formula	symmetry	system	theory	remark	calculated band gap [eV]	measured
silver gallium selenide	R-3m	-	PBEsol	-	0.00	AgGaSe2 (I-42d): band gap 1.8 eV (powder, optical band gap)
hexagonal diamond silicon	P6_3/mmc	-	GW (G0W0@PBE)	-	0.99	band gap 1.2 eV (4-layer polytype, optical transmission)
Ruddlesden–Popper K3Cd2F7	-	-	DD-RSH-CAM	-	9.54	-
Ag2CdZn3Ga2S8	P1	-	PBEsol	-	1.42	-
La4As2SbBi	P2/m	[100] axis strained uniaxially by -1.2%	HSE06	-	0.00	-
NdPd2Pb2	I4/mmm	-	HSE06	not the ground state; doubtful: the cell isn't fully relaxed	0.00	-
InB3SbAs3	P1	-	MS1	doubtful: so small a gap may close between the k-points	0.08	-
Pd2CuPb	Pmmn	-	r²SCAN	-	0.00	-
HfNi2Ru4Zn	Amm2	-2.25% isotropic strain within the (001) plane	HSE06	-	0.00	-
Mg3SnSe2Te2	R3m	+2.4% isotropic strain within the (11-20) plane	HSE06	-	0.84	-
Au5Li4	I4/mmm	-	GAM	-	0.00	-
Ga2Se2S	Cm	at the lattice parameters of Sb2Se2S	sX-LDA	doubtful: a control may not isolate what it is meant to, or may not be quite as described	0.80	-
Sn3Br4I2	P-3m1	-1% biaxial strain in the (0001) plane	ωB97X	-	6.47	-
Ir2RhSe8	P-1	-	HSE06	-	0.00	-
SnCd4Se4Te	R3m	+2.4% (0001) biaxial strain, out-of-plane dimension fixed	PBEsol	-	0.00	-
Ta8Co2AlGa	P422	-	LDA	-	0.00	-
In3Ga2P4As	I-4m2	under an applied pressure of 1.5 GPa	B1WC	-	1.49	-
C10F4N4S4	P2_1/c	-	r²SCAN+D3(BJ)	-	1.56	-
Pb5STe4	R-3m	+0.75% isotropic strain within the (11-20) plane	HSE06	-	1.02	-
Cd4Zn4Se7Te	Pmm2	-	PBEsol+D3	-	0.65	-
Ga3AlN3P	Imm2	Cm atomic arrangement with 42% mixed pairs	HSE12	-	0.58	-
Ag2MgSnS4	Ama2	-	GW (G0W0@HSE06)	-	1.64	-
Sc4InAl2N7	R-3m	-	HSE06	-	1.80	-
Y2Ni3ZnGe4	P-4m2	at 8 GPa	HSE06	-	0.00	-